Computed values

r2SCAN+rVV10 gives TiNiCuAl (F-43m) (+0.5% biaxial strain in the (001) plane) an average DOS within approximately ±0.2 eV of the Fermi level of 0.479 states/eV per atom, a ⟨vF⟩ of 3.292 10⁵ m/s, a strain energy per atom of 0.369 meV per atom and an average in-plane stress (σxx + σyy)/2 (tensile > 0) of 0.899 GPa. DFT-PBEsol gives MgHfRuPt (F4̄3m) an average DOS within approximately ±0.2 eV of the Fermi level of 0.150 states/eV per atom, a ⟨vF⟩ of 4.757 10⁵ m/s, a G_Hill of 84.27 GPa, a VRH Young's modulus of 218.7 GPa, an elastic tensor component C11 of 276.1 GPa and an elastic tensor component C12 of 132.2 GPa. optB86b-vdW gives SrZn₂GaSi (I4mm) (ε_[100] = +0.8%, uniaxial) an average DOS within approximately ±0.2 eV of the Fermi level of 0.254 states/eV per atom. DFT-PBEsol predicts that Sc₂GeC (P6₃/mmc) has an average DOS within approximately ±0.2 eV of the Fermi level of 0.290 states/eV per atom, a G_Hill of 75.33 GPa, a VRH Young's modulus of 183.6 GPa, an elastic tensor component C11 of 210.1 GPa, an elastic tensor component C12 of 67.40 GPa and an elastic tensor component C13 of 50.11 GPa. DFT-HSE06 predicts that CoMo₃ (Immm) (+1% [001] uniaxial strain, lateral dimensions fixed) has an average DOS within approximately ±0.2 eV of the Fermi level of 0.525 states/eV per atom, a DOS spin polarization near EF of 1.02 % and a largest single-site spin moment (m_max) of 2.139 μB. DFT-HSE06 gives Sc₂RuIn (P4/mmm) an average DOS within approximately ±0.2 eV of the Fermi level of 0.248 states/eV per atom and a ⟨vF⟩ of 7.326 10⁵ m/s. DFT-HSE06 predicts that AlIn₂Se₂S₂ (C2/m) has an average DOS within approximately ±0.2 eV of the Fermi level of 0.203 states/eV per atom. HSEsol gives WPdPt (Cmcm) (biaxial ε∥ = +2.4%, (100) plane) an average DOS within approximately ±0.2 eV of the Fermi level of 0.483 states/eV per atom, a strain energy per atom of 32.04 meV per atom and an average in-plane stress (σxx + σyy)/2 (tensile > 0) of 14.16 GPa. DFT (LDA) gives Ca2CuO3 (Immm) (+0.5% uniaxial strain along [001]) an average DOS within approximately ±0.2 eV of the Fermi level of 0.120 states/eV per atom. DFT-HSE06 predicts that Ag₅Sn (C2) (remark: doubtful: this method may have relaxed the cell to another structure than the given one) has an average DOS within approximately ±0.2 eV of the Fermi level of 0.226 states/eV per atom. DFT-PBEsol predicts that Ag₃AuSe₂ (R32) has an average DOS within approximately ±0.2 eV of the Fermi level of 0.066 states/eV per atom, a G_Hill of 11.09 GPa, a VRH Young's modulus of 31.60 GPa, an elastic tensor component C11 of 72.27 GPa, an elastic tensor component C12 of 58.30 GPa and an elastic tensor component C13 of 58.40 GPa. mBEEF predicts that Ba₂Zn₂SiGe (P6̄m2) (lattice fixed to that of Ba₂Zn₂SiSn) has an average DOS within approximately ±0.2 eV of the Fermi level of 0.194 states/eV per atom. DFT-HSE06 predicts that Y₂GaAl (Fm3̄m) has an average DOS within approximately ±0.2 eV of the Fermi level of 0.344 states/eV per atom, a ⟨vF⟩ of 4.970 10⁵ m/s, a G_Hill of 38.22 GPa, a VRH Young's modulus of 95.80 GPa, an elastic tensor component C11 of 87.58 GPa and an elastic tensor component C12 of 53.28 GPa. DFT-HSE06 predicts that WMo₂VC₄ (Pmm2) has an average DOS within approximately ±0.2 eV of the Fermi level of 0.340 states/eV per atom. OFR2 gives ScTiRh (P6̄2m) an average DOS within approximately ±0.2 eV of the Fermi level of 1.213 states/eV per atom. DFT-r2SCAN gives ScAuAg (I4mm) (+2% [110] uniaxial strain, lateral dimensions fixed) an average DOS within approximately ±0.2 eV of the Fermi level of 0.359 states/eV per atom, a ⟨vF⟩ of 5.688 10⁵ m/s, a strain energy per atom of 4.573 meV per atom and a σ (uniaxial, tension positive) of 3.929 GPa. DFT-PBEsol gives TiCu (P21/m) (on the lattice of TiPt) an average DOS within approximately ±0.2 eV of the Fermi level of 1.204 states/eV per atom, a ⟨vF⟩ of 2.574 10⁵ m/s, a DOS spin polarization near EF of 5.60 % and a largest single-site spin moment (m_max) of 0.215 μB. DFT-r2SCAN predicts that Ca2YS3 (P-3m1) (-3% uniaxial strain along [0001]) has an average DOS within approximately ±0.2 eV of the Fermi level of 0.228 states/eV per atom, a strain energy per atom of 6.224 meV per atom and a σ (uniaxial, tension positive) of -2.928 GPa. DFT-r2SCAN gives W₈NbMo (P1̄) (-4.5% biaxial strain parallel to (001), zero out-of-plane strain) (remark: doubtful) an average DOS within approximately ±0.2 eV of the Fermi level of 0.409 states/eV per atom. DFT-r2SCAN predicts that CoPt₃ (R3̄m) has an average DOS within approximately ±0.2 eV of the Fermi level of 0.949 states/eV per atom, a ⟨vF⟩ of 4.556 10⁵ m/s, a DOS spin polarization near EF of -30.61 % and a largest single-site spin moment (m_max) of 2.203 μB. When CoPt3 (Pm-3m) is measured, the ordered moment is 1.64 μB (for Co, polarized neutron diffraction). OFR2 predicts that TiNb₄ (R3̄m) has an average DOS within approximately ±0.2 eV of the Fermi level of 1.484 states/eV per atom. DFT (LDA) gives Sc₂FeAuC (P4/mmm) (under 4 GPa) an average DOS within approximately ±0.2 eV of the Fermi level of 0.639 states/eV per atom. DFT-r2SCAN predicts that ScGa₃Al₂ (P3̄m1) (lattice fixed to that of YGa₃Al₂) has an average DOS within approximately ±0.2 eV of the Fermi level of 0.211 states/eV per atom, a c-axis Drude plasma frequency of 3.508 eV and an in-plane ρλ product of 19.71 10⁻¹⁶ Ω m². vdW-DF3-opt2 gives TaNi₂As₂ (P3̄m1) (lattice fixed to that of HfNi₂As₂) an average DOS within approximately ±0.2 eV of the Fermi level of 0.493 states/eV per atom. DFT-r2SCAN gives LaEr₂NC₂ (P3̄m1) an average DOS within approximately ±0.2 eV of the Fermi level of 0.683 states/eV per atom, a DOS spin polarization near EF of -55.35 % and a largest single-site spin moment (m_max) of 3.018 μB. DFT-r2SCAN gives InGa₂ (I4/mmm) an average DOS within approximately ±0.2 eV of the Fermi level of 0.353 states/eV per atom, a ⟨vF⟩ of 12.29 10⁵ m/s, a Drude plasma energy ħω_p averaged over directions of 10.75 eV, a basal-plane Drude plasma energy ħω_p of 11.33 eV, a c-axis Drude plasma frequency of 9.502 eV and an orientation-averaged ρλ product of 6.792 10⁻¹⁶ Ω m². r2SCAN+rVV10 gives Ta₂CN (P3m1) an average DOS within approximately ±0.2 eV of the Fermi level of 0.533 states/eV per atom and a ⟨vF⟩ of 3.665 10⁵ m/s. HSEsol predicts that Sc₆Ga₂O (Fm3̄m) has an average DOS within approximately ±0.2 eV of the Fermi level of 0.805 states/eV per atom. revTPSS gives SbTe₅ (P2/m) an average DOS within approximately ±0.2 eV of the Fermi level of 0.464 states/eV per atom. revTPSS predicts that La2CuAu (Amm2) (on the lattice of La2PtAu) has an average DOS within approximately ±0.2 eV of the Fermi level of 0.923 states/eV per atom and a ⟨vF⟩ of 3.028 10⁵ m/s. DFT-PBEsol gives CaZnGa₃ (I4̄m2) an average DOS within approximately ±0.2 eV of the Fermi level of 0.199 states/eV per atom, a G_Hill of 39.11 GPa, a VRH Young's modulus of 97.37 GPa, an elastic tensor component C11 of 103.4 GPa, an elastic tensor component C12 of 38.66 GPa and an elastic tensor component C13 of 36.66 GPa. DFT-HSE06 gives Cd₂Ni₃Si (R3̄m) (lattice fixed to that of Mg₂Ni₃Si) an average DOS within approximately ±0.2 eV of the Fermi level of 0.207 states/eV per atom.